Crystal & Space group & Case & Functional & Remark & Result & experiment \\
\hline
AuCuSn$_8$ & C222, orthorhombic & (1 0 0) slab, 6.7 Å thin film & DFT-r2SCAN & - & vacuum work function 4.04 eV & - \\
ordered In$_{0.5}$Al$_{0.5}$P & P$\bar{4}$m2, tetragonal & (1 0 0) slab, 6.0 Å thin film & optB86b-vdW & doubtful: it includes the strain energy of another functional's geometry & surface energy σ 0.97 J/m² & - \\
L10 TiAl & - & (1 1 0) slab, 12.0 Å thin film & PET-MAD-S 1.6 (machine-learned potential) & - & surface energy σ 1.90 J/m² & - \\
ordered Cd$_{0.25}$Hg$_{0.75}$Te & P$\bar{4}$3m, cubic & arsenic replacing tellurium (As$_{\mathrm{Te}}$), 12.5% As doping & r2SCAN+rVV10 & doubtful & M$_{tot}$ per cell 0.333 μ_B; maximum local spin moment 0.032 μ_B & - \\
NbMoCN & P3m1, trigonal & chlorine replacing carbon (Cl$_{\mathrm{C}}$), substituted fraction x = 1/9 & DFT-PBE & - & density of electronic states g(E) within roughly 0.4 eV on either side of the Fermi level 0.394 states/eV per atom & - \\
MgGeO$_3$ ilmenite & - & (0001) slab, 18.6 Å thin film & DFT (LDA) & - & E$_{vac}$ − E$_{CBM}$ 2.75 eV & - \\
TiMoN & Imma, orthorhombic & - & MACE-MPA-0 (machine-learned potential) & - & G$_{Hill}$ 90.99 GPa; Hill-averaged Young's modulus 240.4 GPa & - \\
ZrSnS$_4$ & P2/m, monoclinic & sheet, 3 ML & PBE+D3(BJ) & - & ⟨d$_{NN}$⟩ 2.557 Å; geometric thickness (center to center of the outermost atoms) 14.52 Å; mean layer spacing 5.784 Å & - \\
SnGe$_2$Sb$_6$S$_3$Te$_9$ & Cm, monoclinic & neutral tellurium-on-antimony antisite defect (Te$_{\mathrm{Sb}}$) (site 2 of 4), 42-atom supercell, elemental reference states & r2SCAN+rVV10 & - & ΔE$_f$ 1.14 eV & - \\
KAgTe & P4/nmm, tetragonal & (1 0 0) slab, 9.4 Å thin film & PBE+D3(BJ) & - & calculated bandgap energy 0.77 eV & - \\
TiNiSi$_2$ & Pmn2$_1$, orthorhombic & - & revPBE & - & density of electronic states g(E) within roughly 0.2 eV on either side of the Fermi level 0.369 states/eV per atom & - \\
Pt & Fm-3m & neutral N interstitial, 27-atom cell & DFT-r2SCAN & doubtful & density of electronic states g(E) within roughly 0.4 eV on either side of the Fermi level 1.235 states/eV per atom & - \\
monoclinic AlGaO3 & C2/m & (100) surface, 5.9 Å film & SevenNet-l3i5+D3(BJ) (machine-learned potential) & - & surface energy σ 0.68 J/m² & - \\
zinc-blende Sn$_{0.5}$Ge$_{0.5}$ & - & (1 1 0) slab, H-capped slab of thickness 6.6 Å & DFT-PBE & - & calculated bandgap energy 0.86 eV & - \\
Sb₂SeSTe & P2/m, no. 10 & two-dimensional crystal, 1 monolayer & PBE+D3(BJ) & - & energy of cleavage 0.39 J/m² & - \\
CdSn$_5$O$_6$ & Pmm2, orthorhombic & neutral tin-site vacancy (V$_{\mathrm{Sn}}$) (site 3 of 3), 24-atom supercell, elemental reference states & MACE-MPA-0 (machine-learned potential) & doubtful: it includes the strain energy of another functional's geometry & ΔE$_f$ 2.27 eV & - \\
ordered WGe$_{0.75}$Si$_{1.25}$ & Cm, monoclinic & neutral hydrogen at an interstitial site (H$_{\mathrm{i}}$), supercell of 36 atoms & DFT-PBE & - & density of electronic states g(E) within roughly 0.4 eV on either side of the Fermi level 0.176 states/eV per atom & - \\
wolframite-type ScTaO$_4$ & - & calcium replacing scandium (Ca$_{\mathrm{Sc}}$), substituted fraction x = 1/4 & DFT-r2SCAN & - & M$_{tot}$ per cell 1 μ_B; maximum local spin moment 0.176 μ_B & - \\
Si$_2$CGe & P3m1, trigonal & (11$\bar{2}$0) slab, 6.9 Å thin film & DFT-PBEsol & - & surface energy σ 0.44 J/m² & - \\
Hf3ZrS8 & P-3m1 & Ta substituting for Hf (site 1 of 2), 1 in 9 & rVV10 & doubtful: the moment doesn't fit the electron count, so bands are partly filled on this k-mesh & calculated maximum gap around the Fermi energy 0.600 eV; calculated E$_{gap}$ (HOMO-LUMO) 0.000 eV & - \\
Si$_3$CGe$_2$ & P3m1, trigonal & (11$\bar{2}$0) slab, 7.3 Å thin film & DFT-PBE & doubtful: it includes the strain energy of another functional's geometry & surface energy σ 0.55 J/m² & - \\
ordered Hf$_{0.5}$Zr$_{0.5}$Se$_2$ & P$\bar{3}$m1, trigonal & - & DFT-HSE06 & - & calculated maximum gap around the Fermi energy 0.720 eV; calculated E$_{gap}$ (HOMO-LUMO) 0.720 eV & - \\
cubic Cs$_3$AlF$_6$ & - & - & DFT-r2SCAN & - & cell parameter a 9.265 Å & a = 9.323 Å (diffraction) \\
MgGeNSb & P3m1, trigonal & neutral germanium-site vacancy (V$_{\mathrm{Ge}}$), 36-atom supercell, elemental reference states & DFT-PBE & doubtful: it includes the strain energy of another functional's geometry & ΔE$_f$ 1.04 eV & - \\
C54-TiSi$_2$ & - & (1 1 0) slab, 8.2 Å thin film & r2SCAN+D3(BJ) & - & calculated bandgap energy 0.00 eV & bulk TiSi2 (Fddd): band gap = 0 eV (a metal, no gap) \\
bcc Fe & - & (1 1 0) slab, 10.0 Å thin film & DFT-PBE & - & surface energy σ 2.44 J/m² & Fe (bcc, Im-3m): mean surface energy = 2.1 J/m² \\
M'-type YTaO$_4$ & - & - & HSE06@PBE & - & calculated maximum gap around the Fermi energy 5.941 eV; calculated E$_{gap}$ (HOMO-LUMO) 5.941 eV & band gap = 5.1 eV (powder, absorption edge and luminescence excitation) \\
Zr$_6$C$_5$N & P$\bar{3}$m1, trigonal & neutral zirconium-site vacancy (V$_{\mathrm{Zr}}$) (site 3 of 3), 36-atom supercell, elemental reference states & LAK & doubtful: it includes the strain energy of another functional's geometry & ΔE$_f$ 9.37 eV & - \\
HfW$_2$MoN$_4$ & Pm, monoclinic & - & DFT-r2SCAN & - & volume per atom 10.5 Å3/atom & - \\
InGa2AlO6 & R3 & - & AM05 & - & volume per atom 10.3 Å3/atom & - \\
TiO$_2$-II & Pbcn, orthorhombic & (1 0 0) slab, 9.1 Å thin film & DFT-HSE06 & - & calculated min. direct gap 3.954 eV & bulk TiO2 (anatase, I41/amd): smallest direct gap = 3.5 eV \\
tetragonal WO$_3$ & P4/ncc, tetragonal & (1 0 0) slab, 10.5 Å thin film & DFT (LDA) & - & calculated bandgap energy 1.37 eV & WO3 (P21/c): band gap = 2.7 eV (n-type) \\